compound & space group & case & theory & result & experimental value \\
\hline
La$_7$Sc & Cmmm & - & r2SCAN meta-GGA & enthalpy of formation 0.03 eV per atom & - \\
NiZn6Al6Ge4P12 & I-43m & - & r2SCAN meta-GGA & mean atomic volume 20.0 Å³ per atom & - \\
ScWMo2 & P4/nmm & - & r2SCAN meta-GGA & crystal density 9.94 g cm⁻³; energy relative to the most stable decomposition products 24 meV atom⁻¹; DOS(E$_F$) 0.55 per eV per atom & - \\
K3V2AsO8 & P1 & - & r2SCAN meta-GGA & mean atomic volume 16.3 Å³ per atom & - \\
Al$_4$TaN$_5$ & P3m1 & - & HSE06 hybrid DFT & calculated VBM–CBM gap 0.80 eV & - \\
La2Pb5Sn3 & Cmmm & - & r2SCAN meta-GGA & bulk modulus 49 GPa & - \\
LaRuGe & P4/nmm & (001) slab & r2SCAN meta-GGA & E$_{surf}$ 0.42 J m⁻² & - \\
PdCd15Ge8Si8P32 & P-4 & (100) surface & r2SCAN meta-GGA & E$_{surf}$ 0.90 J m⁻² & - \\
Pb$_3$Th$_2$Zr$_4$N$_4$ & P6$_3$/mmc & (0001) slab & r2SCAN meta-GGA & E$_{surf}$ 0.07 J m⁻² & - \\
GdIn$_{23}$As$_8$Se$_{24}$ & Cm & - & r2SCAN+rVV10 & mean atomic volume 29.4 Å³ per atom & - \\
BeSc$_2$S$_4$ & Pnma & - & r2SCAN meta-GGA & bulk modulus 82 GPa & - \\
RbKY2Ti2Sn2O12 & P21 & - & r2SCAN+rVV10 & Wulff-averaged surface energy 0.57 J m⁻²; area fraction of the dominant facet family in the Wulff shape 71 % & - \\
Sr$_2$YAlO$_5$ & Imma & - & HSE06 hybrid DFT & calculated minimum vertical gap between the valence and conduction bands 4.39 eV & - \\
Bi$_2$NbO$_4$Cl$_3$ & P2$_1$/m & - & r2SCAN+rVV10 & mean atomic volume 18.6 Å³ per atom & - \\
TlZr$_2$AsSe$_2$ & R-3m & (0001) slab & r2SCAN+rVV10 & work function Φ 2.97 eV & - \\
CuSi$_2$P$_3$ & Cc & - & r2SCAN meta-GGA & crystal density 3.30 g cm⁻³; energy relative to the most stable decomposition products -100 meV atom⁻¹; cohesive energy per atom 4.18 eV per atom & - \\
SrCaSiO$_4$ (strontium calcium orthosilicate) & P2$_1$/c & - & r2SCAN meta-GGA & crystal density 4.03 g cm⁻³; energy relative to the most stable decomposition products 11 meV atom⁻¹; cohesive energy per atom 6.13 eV per atom & SrCaSiO4 (α'L, Pna21): density = 3.946 g/cm³ (X-ray density) \\
AgInI2 & I4/mcm & - & G0W0 with spin-orbit coupling & calculated VBM–CBM gap 1.64 eV & - \\
Er2RhSi3 & Fddd & - & r2SCAN+rVV10 & mean atomic volume 18.6 Å³ per atom & Er2RhSi3 (P-62c): volume = 18.24 Å³/atom (diffraction) \\
Nd$_2$ThPt$_2$ & R-3 & - & r2SCAN meta-GGA & shear modulus 14 GPa; elastic modulus (E) 40 GPa & - \\
KMo$_2$O$_4$F$_5$ & Pnma & - & HSE06+D3 & calculated minimum vertical gap between the valence and conduction bands 4.70 eV; calculated band gap with SOC 4.70 eV; crystal density 3.68 g cm⁻³; energy relative to the most stable decomposition products 5 meV atom⁻¹ & - \\
Hf2GaN & P63/mmc & - & r2SCAN meta-GGA & mean atomic volume 15.4 Å³ per atom & - \\
Co$_5$Ir & R3m & - & r2SCAN meta-GGA & calculated VBM–CBM gap 0.00 eV & - \\
BaPb$_3$O$_4$ & P-62c & - & r2SCAN meta-GGA & abs(E$_c$↑ − E$_c$↓) 0.00 eV; vertical energy gap from the conduction band edge to the next band up 0.15 eV; minimum VB1–VB2 splitting over states near the VBM 0.00 eV; hole effective mass in the lightest direction 1.17 m₀; highest hole effective mass in any crystal direction 1.68 m₀; energy separation between the VBM and the opposite-spin valence band edge 0.00 eV & - \\
LiPt$_2$Zn & Fm-3m & - & r2SCAN meta-GGA & shear modulus 60 GPa; elastic modulus (E) 161 GPa & - \\
BiRuS & P2$_1$3 & (110) slab & r2SCAN meta-GGA & E$_{surf}$ 0.64 J m⁻² & - \\
ErCuOS & R-3m & - & r2SCAN meta-GGA & shear modulus 59 GPa; elastic modulus (E) 153 GPa & - \\
KCaV3O9 & P-6c2 & - & r2SCAN meta-GGA & magnetization M 0.00 μB/atom & - \\
NdTaO$_4$ (neodymium orthotantalate) & P2$_1$/c & - & r2SCAN meta-GGA & mean atomic volume 14.2 Å³ per atom & NdTaO4 (C2/c): volume = 13.06 Å³/atom (diffraction) \\
La3As2Cl2 & R-3m & - & r2SCAN+D4 & shear modulus 18 GPa; elastic modulus (E) 45 GPa & - \\
Tl$_2$Si$_4$O$_9$ & P6$_3$/m & - & r2SCAN meta-GGA & r2SCAN electronic dielectric constant 3.55 & - \\
CrRh$_2$Ir$_4$ & P-31m & - & r2SCAN meta-GGA & shear modulus 168 GPa; elastic modulus (E) 425 GPa & - \\